Computed values

* LaLuO3 (P3m1): DFT-LDA calculated direct band gap 4.305 eV [observed: LaLuO3 (Pnma): optical gap 5.6 eV (at an unstated temperature, on a single crystal)]
* tetragonal LaYAl2O6 (No. 123): HSE calculated direct band gap 5.054 eV